Calculated properties

Compound  Space group  System  Functional  Result  measured
monoclinic AuAlMn3O8  Cm, no. 8  -  PBEsol  density of states N(E) averaged over approximately EF ± 0.4 eV 0.326 states/eV per atom; degree of spin polarisation around EF -15.75 %; maximum local spin moment 2.713 μ_B  -
hexagonal Zr4Al3C6  P63/mmc, no. 194  +3% uniaxial strain along [0001], other dimensions held  PBEsol  density of states N(E) averaged over approximately EF ± 0.4 eV 0.102 states/eV per atom; ΔE vs. the undeformed cell 11.92 meV/atom; σ (uniaxial, tension positive) 10.46 GPa  -
hexagonal copper(II) oxide (CuO)  P63mc, no. 186  -  PBE+D4  density of states N(E) averaged over approximately EF ± 0.4 eV 1.107 states/eV per atom; degree of spin polarisation around EF -8.66 %  -
In2AlN2As  Pm  -1.6% biaxial strain in the (010) plane  PBEsol  density of states N(E) averaged over approximately EF ± 0.4 eV 0.089 states/eV per atom; ΔE vs. the undeformed cell 5.331 meV/atom; mean biaxial stress (tension positive) -3.121 GPa  -
rhombohedral YFe3  R-3m, no. 166  -  vdW-DF-cx  density of states N(E) averaged over approximately EF ± 0.4 eV 1.071 states/eV per atom; degree of spin polarisation around EF -12.61 %; maximum local spin moment 1.912 μ_B  ordered moment 1.77 μB (polycrystal, for Fe, 2 K, mean over Fe sites)
monoclinic copper(I) tetrathiophosphate (Cu3PS4)  Pm, no. 6  -  LDA  density of states N(E) averaged over approximately EF ± 0.4 eV 0.425 states/eV per atom  -
trigonal CdCuO2  P3m1, no. 156  -  RPBE  density of states N(E) averaged over approximately EF ± 0.4 eV 0.409 states/eV per atom; degree of spin polarisation around EF -1.13 %; maximum local spin moment 0.558 μ_B  -
monoclinic Ti4CoNi3Si4  Pm, no. 6  +2% biaxial strain in the (001) plane  SCAN  density of states N(E) averaged over approximately EF ± 0.4 eV 0.601 states/eV per atom  -
HfMn2  P63/mmc  -  r²SCAN  density of states N(E) averaged over approximately EF ± 0.4 eV 1.160 states/eV per atom  -
trigonal VMoSe3Te  P3m1, no. 156  on the lattice of WMoSe3Te  LDA  density of states N(E) averaged over approximately EF ± 0.4 eV 0.375 states/eV per atom; degree of spin polarisation around EF -20.38 %; maximum local spin moment 0.816 μ_B  -
cubic MnAu  Pm-3m, no. 221  -  LDA  density of states N(E) averaged over approximately EF ± 0.4 eV 0.643 states/eV per atom; maximum local spin moment 3.479 μ_B  MnAu (CsCl type, tetragonally distorted at room temperature, P4/mmm): ordered moment 4.6 μB (for Mn, extrapolated to 0 K)
Nb4S3Se4Te  P3m1  -  optB88-vdW  density of states N(E) averaged over approximately EF ± 0.4 eV 0.780 states/eV per atom  -